Computed values

rock-salt ScN (Fm-3m); BEEF-vdW, with its ensemble's spread; energy of formation: -1.9 eV per atom [observed: formation enthalpy -75 kcal/mol (298 K)]
BaGa4Se7 (Pc); r2SCAN0; volume: 27 Å³ per atom [observed: volume 26.01 Å³/atom (93 K, diffraction)]
AuCu3-type LaPd<sub>3</sub>; r²SCAN; energy of formation: -0.8 eV per atom
sillenite-type Bi<sub>12</sub>GeO<sub>20</sub>; RPBE (remark: of the electrons alone, at long wavelengths); refractive index: 2.44; birefringence: 0.000 [observed: refractive index 2.55]
Ru2VSi (Fm-3m); GGA-PBEsol; energy of formation: -0.6 eV per atom
Rb<sub>2</sub>Cu<sub>2</sub>TiS<sub>4</sub> (P4<sub>2</sub>/mcm, No. 132); revTPSS; lattice constant a: 5.562 Å; lattice constant c: 13.292 Å [observed: a = 5.605, c = 13.154 Å (153 K, X-ray diffraction)]
magnesium aluminate spinel (Fd-3m, No. 227); HSEsol; energy of formation: -3.2 eV per atom [observed: formation enthalpy -2288 kJ/mol, or -3.3877 eV/atom (spinel, 298 K)]
AlB2-type MnB2 (P6/mmm); optB86b-vdW; energy of formation: -0.3 eV per atom [observed: formation enthalpy -94.1 kJ/mol, or -0.325 eV/atom (hexagonal, 298.15 K)]
K<sub>2</sub>Sn<sub>2</sub>S<sub>5</sub> (C2/c, No. 15); PBE+D3; volume: 26 Å³ per atom
TlTiO(PO<sub>4</sub>) (thallium titanyl phosphate) (Pna2<sub>1</sub>, No. 33); B3LYP; energy of formation: -2.6 eV per atom
zircon-type yttrium chromate(V); optB86b-vdW; spin moment of Cr: 0.74 μB
layered lithium cobalt oxide (R-3m, No. 166); PBEsol, harmonic, on the crystal relaxed again in that (remark: without LO-TO splitting); top optical phonon: 585 cm⁻¹ [observed: highest zone-centre phonon 594 cm⁻¹ (powder, Raman mapping)]
β-ruthenium tetraphosphide (P-1, No. 2); r2SCANh; energy of formation: -0.6 eV per atom
Ti<sub>2</sub>GaN (P6<sub>3</sub>/mmc, No. 194); BLYP; lattice constant a: 3.060 Å; lattice constant c: 13.412 Å [observed: a = 3 Å]
ZrTe<sub>3</sub>O<sub>8</sub> (Ia-3, No. 206); revPBE+D3 (remark: of the electrons alone, at long wavelengths); refractive index: 2.25; birefringence: 0.000
FeAl (Pm-3m); revPBE (remark: in the listed cell's axes, as a mean over any domains of the calculated P4/mmm structure); elastic constant C11: 228 GPa; elastic constant C12: 96.5 GPa; elastic constant C13: 96.5 GPa; elastic constant C33: 228 GPa; elastic constant C44: 128 GPa; elastic constant C66: 128 GPa